Simulation summary

| compound | symmetry | system | functional | remark | result | experiment |
|---|---|---|---|---|---|---|
| CrCuS2 | R-3m | -3% uniaxial strain along [0001], other dimensions held | PBEsol | - | hole eff. mass (directional harmonic avg.) 0.473 m_e; highest spin magnetic moment among all atomic sites 2.790 μ_B; strain energy per atom 16.12 meV per atom; uniaxial stress (tension positive) -9.804 GPa | unstrained CrCuS2 (R3m): ordered moment = 2.37 μB (for Cr, by neutron diffraction) |
| ZnSnO2 | P4mm | - | r²SCAN+rVV10 | doubtful | hole eff. mass (directional harmonic avg.) 1.084 m_e | - |
| In2O3 | Fdd2 | - | PBE+D4 | - | hole eff. mass (directional harmonic avg.) 1.071 m_e | - |
| BGa3In4N8 | Pm | - | PBE | - | hole eff. mass (directional harmonic avg.) 0.159 m_e | - |
| C2SiZr | Cm | - | TPSS | - | hole eff. mass (directional harmonic avg.) 0.523 m_e | - |
| CuInO8W2 | P2 | - | PBE+U | doubtful | hole eff. mass (directional harmonic avg.) 3.479 m_e | - |
| O6Pb2SnTi | I4/m | - | mBJ | doubtful | hole eff. mass (directional harmonic avg.) 0.913 m_e | - |
| Cs2F6InRb | Fm-3m | -4.5% uniaxial strain along [111] | PBEsol | doubtful | hole eff. mass (directional harmonic avg.) 1.782 m_e | - |
| GeRb2Se3 | C2/m | -2.4% uniaxial strain along [001], other dimensions held | PBEsol | - | hole eff. mass (directional harmonic avg.) 1.379 m_e; strain energy per atom 2.261 meV per atom; uniaxial stress (tension positive) -0.735 GPa | - |
| YAl2N3 | Cmc21 | - | PBE | - | hole eff. mass (directional harmonic avg.) 1.291 m_e | - |
| fluorite CdF2 | Fm-3m | -3% uniaxial strain along [110] | vdW-DF-C09 | doubtful | hole eff. mass (directional harmonic avg.) 2.748 m_e | - |
| Al2As3Ga | P3m1 | - | LDA | - | hole eff. mass (directional harmonic avg.) 0.170 m_e | - |
| CsCu2Cl3 | Cmcm | - | r2SCAN | doubtful | hole eff. mass (directional harmonic avg.) 4.094 m_e | - |
| orthorhombic F2Pb | - | +1% biaxial strain in the (010) plane | PBEsol | doubtful | hole eff. mass (directional harmonic avg.) 1.642 m_e | - |
| AlGa4N6Sc | Cm | - | PBE | doubtful | hole eff. mass (directional harmonic avg.) 0.550 m_e | - |
| AlAs2B | R3m | - | GLLB-SC | - | hole eff. mass (directional harmonic avg.) 0.216 m_e | - |
| BiSb5Se9 | - | two-dimensional (2D) nanosheet, +2.4% uniaxial strain in its plane, at right angles to a shortest lattice vector, other dimensions held | LAK | doubtful | hole eff. mass (directional harmonic avg.) 0.600 m_e | - |
| GaO4V | Cmmm | - | PBE | - | hole eff. mass (directional harmonic avg.) 1.888 m_e; Hill-averaged shear modulus G_H 90.53 GPa; isotropic Young's modulus in the Voigt–Reuss–Hill (VRH) scheme 231.8 GPa; Poisson's ratio (Hill) 0.280; polycrystalline longitudinal elastic wave velocity v_l 7.705 km/s | - |
| ordered Sn0.2Ge0.8S0.2Te0.8 | R3m | - | rev-vdW-DF2 | doubtful | hole eff. mass (directional harmonic avg.) 0.185 m_e | - |
| ordered Zr0.5Ti0.5O2 | P4/nbm | - | GLLB-SC | doubtful | hole eff. mass (directional harmonic avg.) 4.817 m_e | - |
| rhombohedral Al4C3 | - | - | PBE | - | hole eff. mass (directional harmonic avg.) 0.720 m_e | - |
| ordered ScGa0.5Al0.5S3 | Cm | - | LDA | - | hole eff. mass (directional harmonic avg.) 1.204 m_e | - |
| AlInO3 | R3c | -0.8% biaxial strain in the (0001) plane | AM05 | - | hole eff. mass (directional harmonic avg.) 2.437 m_e | - |
| NiAs2 | C2/c | - | LDA (VWN) | doubtful: the gap is so narrow that the bands may be inverted | hole eff. mass (directional harmonic avg.) 0.465 m_e | - |
| Nb2O5 | Pmmn | +0.75% biaxial strain in the (010) plane | r2SCAN | - | hole eff. mass (directional harmonic avg.) 2.125 m_e; strain energy per atom 0.947 meV per atom; average in-plane stress (tensile positive) 1.712 GPa | - |
| O6ThTi2 | C2/c | +0.5% uniaxial strain along [010] | r2SCAN | doubtful | hole eff. mass (directional harmonic avg.) 2.374 m_e | - |
| ordered Hf0.25Zr0.5Ti0.25O2 | Pm | +0.5% uniaxial strain along [001] | LDA | - | hole eff. mass (directional harmonic avg.) 2.485 m_e; strain energy per atom 0.032 meV per atom; uniaxial stress (tension positive) 0.201 GPa | - |
| HgPb4S5 | I-4m2 | - | LDA | - | hole eff. mass (directional harmonic avg.) 0.631 m_e | - |
| ordered Ge0.3Si0.7 | Imm2 | - | PBE | - | hole eff. mass (directional harmonic avg.) 0.172 m_e | - |
| Al3AsSb2 | Imm2 | - | PBE+D3(BJ) | - | hole eff. mass (directional harmonic avg.) 0.204 m_e | - |
| ordered In1.5Al0.5O3 | R3 | - | optB86b-vdW | - | hole eff. mass (directional harmonic avg.) 2.683 m_e | - |
| Mg3Zn3W2N8 | Pm | +3% biaxial strain in the (001) plane, other dimensions held | PBE | - | hole eff. mass (directional harmonic avg.) 1.359 m_e | - |